According to DFT (PBEsol), MnFe (P4/mmm) (+1.6% uniaxial strain along [001]) (remark: doubtful) has a density of states within about 0.2 eV of the Fermi level of 1.485 states/eV per atom, a mean Fermi velocity of 3.278 10⁵ m/s, an energy relative to the unstrained cell of 2.301 meV/atom and a uniaxial stress, positive in tension of 4.733 GPa.
At the PBE+D4 level, CsCl (F-43m) shows a mean electronic relative permittivity of 2.018. As measured, CsCl (Pm-3m) has an electronic permittivity of 2.6 (square of refractive index).
At the DFT (PBEsol) level, GeSb<sub>2</sub>Se<sub>2</sub>Te<sub>2</sub> (Imm2) shows a volume of 29 Å³ per atom.
According to WC, CsCl-type AgCl has a calculated band gap of 0.4 eV. Measurements on AgCl (Fm-3m) find a band gap of 3.25 eV.
At the PET-MAD-S 1.6 (machine-learned potential) level, CoNi<sub>4</sub>Cu<sub>5</sub> (P-6m2) shows a volume of 11 Å³ per atom.
At the DFT (r2SCAN) level, Zr<sub>3</sub>TiC<sub>4</sub> (Pm-3m) shows a formation energy of -1.0 eV per atom.
According to rVV10, CdZnO<sub>2</sub> (P3m1) (remark: doubtful: it includes the strain energy of another functional's geometry) has a formation energy of -1.3 eV per atom.
According to DFT-LDA, SnGeSe<sub>2</sub> (Pmc2<sub>1</sub>) (remark: doubtful: the k-points may have missed a band edge, or a crossing of bands) has a mean electron effective mass of 0.24 electron masses.
At the TPSS level, PdO (Fm-3m) (remark: doubtful: it includes the strain energy of another functional's geometry) shows an energy relative to the P42/mmc structure of 422.9 meV/atom.
At the vdW-DF-cx level, KTaO<sub>3</sub> (Pm-3m) (started as R3c) (remark: doubtful: it includes the strain energy of another functional's geometry) shows an energy relative to the Pnma structure of -283.2 meV/atom.
According to PBE+D3(BJ), CoNiO<sub>4</sub> (R-3m) (-1.5% uniaxial strain along [11-20]) has a density of states within about 0.2 eV of the Fermi level of 0.395 states/eV per atom, a spin polarisation near the Fermi level of -72.30 %, a largest spin moment on one atom of 0.741 μB, an energy relative to the unstrained cell of 2.105 meV/atom and a uniaxial stress, positive in tension of -4.256 GPa.
According to PET-OMat-S (machine-learned potential), VWGe<sub>2</sub>Si<sub>2</sub> (Amm2) has a formation energy of -0.2 eV per atom.
According to hybrid DFT (HSE06), YScInN<sub>3</sub> (P3m1) (-3% uniaxial strain along [0001]) has a calculated band gap of 2.3 eV.
According to PBE+D3(BJ), WMoS<sub>2</sub>Se<sub>2</sub> (P3m1) (-3.6% biaxial strain in the (0001) plane) has a strain normal to the (0001) plane of 1.334 %.
According to PBE+U, V<sub>2</sub>NiO<sub>3</sub>F<sub>3</sub> (Pc) has a volume of 11 Å³ per atom.
At the DFT (PBE) level, GeO<sub>2</sub> (P6<sub>3</sub>/mmc) shows a calculated smallest direct gap of 2.575 eV. Measurements on GeO2 (rutile, P42/mnm) find a band gap of 4.6 eV (single crystal, spectroscopic ellipsometry).
According to DFT (r2SCAN), W<sub>2</sub>Ta<sub>3</sub> (Fmmm) (on the lattice of W2Mo3) has a lowest optical phonon at the zone centre (negative if imaginary) of 76.53 cm⁻¹.
According to DFT (PBE), 2H-SiC (P6<sub>3</sub>mc) has a static dielectric constant of 11. In the lab, SiC (6H, P63mc) shows a static permittivity of 9.7.
According to DFT (PBEsol), a sheet of SnS2 has an ionization potential of 6.7 eV.
At the r2SCAN+rVV10 level, B2NP (P-3m1) shows a density of states within about 0.2 eV of the Fermi level of 0.090 states/eV per atom.
At the PBE+D3(BJ) level, PdTeSe (P3m1) (+1.5% biaxial strain in the (0001) plane) shows a strain normal to the (0001) plane of -1.798 %.
At the DFT (PBE) level, GaAlNP (Pmm2) (+1% biaxial strain in the (010) plane, other dimensions held) (remark: doubtful) shows a density of states within about 0.2 eV of the Fermi level of 0.034 states/eV per atom.
At the DFT (PBEsol) level, Ca2Mn2N (P4/mmm) (-0.5% biaxial strain in the (001) plane) (remark: doubtful: differences from other cells or methods may come from unequal k-meshes, smearings or other settings) shows a largest spin moment on one atom of 3.860 μB.
At the r2SCAN+D3(BJ) level, RuO<sub>4</sub> (C2/c) (at 2 GPa) shows a mean electron effective mass of 2.52 electron masses.